According to DFT-PBE, tetragonal GeS4Y2 (space group I-4m2) (+2.25% strain applied along the [001] axis) has a mean transverse strain ε_trans of -0.252 %.
At the LAK level, tetragonal GeHfO8Si2 (space group I-4m2) shows a conduction-band effective mass of 0.41 m_e.
According to DFT-PBEsol, rhombohedral CNNbTi (space group R3m) (in the ZrNbCN lattice) has a mean distance to the closest neighbouring atom of 2.232 Å and a mean distance between the titanium site and the 6 closest atoms of 2.244 Å.
According to DFT (LDA), monoclinic O8Ta2TiW (space group Pm) has a density of electronic states g(E) within roughly 0.4 eV on either side of the Fermi level of 0.476 states/eV per atom.
At the DFT-PBE level, cubic MgSe8Y4Zn (space group F-43m) shows a volume of 27.9 Å³/atom.
According to DFT-r2SCAN, cubic O6ScSn2Ta (space group Fm-3m) (10 GPa) has a conduction-band effective mass of 0.26 m_e.
At the rigid-ion Morse (force field) level, ZrTiO4 (space group I-4m2) (+1% uniaxial strain along [110]) shows a strain energy per atom of 0.773 meV/atom and a uniaxial normal stress (compression negative) of 1.929 GPa.
At the DFT-PBE level, tetragonal C3Hf4Mo3N4 (space group I4mm) shows a formation energy of -0.78 eV atom⁻¹.
According to DFT (LDA), monoclinic AlB7N6P2 (space group Pm) (remark: doubtful: it includes the strain energy of another functional's geometry) has a formation energy of -0.81 eV atom⁻¹.
According to SevenNet-0 (machine-learned potential), monoclinic F3N3Sb4 (space group C2/m) has a formation energy of -0.57 eV atom⁻¹.
At the WC level, Ag2Cu7Sn2Sb (space group P3m1) shows a calculated E_g of 0.00 eV.
According to DFT-PBEsol, orthorhombic Ag2CoCu (space group Pmm2) ((001) plane strained biaxially by +3%, remaining dimensions unchanged) has a density of electronic states g(E) within roughly 0.2 eV on either side of the Fermi level of 1.036 states/eV per atom, a spin polarisation in the vicinity of the Fermi level of -71.58 %, a largest single-site spin moment (m_max) of 1.700 μ_B and an average in-plane normal stress (+ tensile, − compressive) of 8.234 GPa.
At the MACE-MPA-0 (machine-learned potential) level, trigonal As2Ga2InSb (space group P3m1) shows a C44 of 21.32 GPa.
At the DFT-PBE level, zinc-blende cadmium sulphide ((001) plane strained biaxially by +3%, remaining dimensions unchanged) (remark: doubtful) shows an ε(0) of 11.5. When unstrained CdS (P63mc) is measured, the static permittivity is 9.3.
At the PBE+D3(BJ) level, trigonal ordered GaSe0.25S0.75 (space group P3m1) (biaxially strained by +0.5% in the (0001) plane) shows a conduction-band effective mass of 0.18 m_e.
At the SevenNet-l3i5 (machine-learned potential) level, GaAlO3 (space group R32) (R32 order with 75% unlike pairs) shows an energy per atom referenced to the R-3 atomic arrangement of 4.774 meV/atom.
According to DFT-PBEsol, tetragonal AgF2Li (space group P4/mmm) (remark: without LO-TO splitting) has a highest phonon wavenumber at q = 0 (without LO–TO splitting) of 353 cm⁻¹.
At the PBE+D3(BJ) level, Sn2GeSi (space group P-4m2) (+1% biaxial strain in the (001) plane) shows a strain energy per atom of 1.420 meV/atom and an average in-plane normal stress (+ tensile, − compressive) of 0.825 GPa.
At the DFT-r2SCAN level, ZrRu3Si2Ge2 (space group Pm) shows a density of electronic states g(E) within roughly 0.2 eV on either side of the Fermi level of 0.431 states/eV per atom.
At the vdW-DF-cx level, tetragonal PbSnTe2 (space group P4/mmm) shows a formation energy of -0.37 eV atom⁻¹.
At the DFT-PBE level, cubic perovskite BZO shows a volume of 15.1 Å³/atom. As measured, it has a volume of 14.73 Å³/atom (diffraction).
According to Stillinger-Weber (force field), ZnTe (space group P63mc) (started as P63mc (form 1)) has a volume of 28.4 Å³/atom. As measured, ZnTe (F-43m) has a volume of 28.22 Å³/atom (diffraction).
At the PBE+SOC level, a 2D sheet of AsSSbTe2 (biaxial in-plane strain ε = -1%) shows an EA of 4.19 eV.
According to SevenNet-l3i5 (machine-learned potential), orthorhombic Mo3Ta (space group Cmmm) has a formation energy of -0.10 eV atom⁻¹.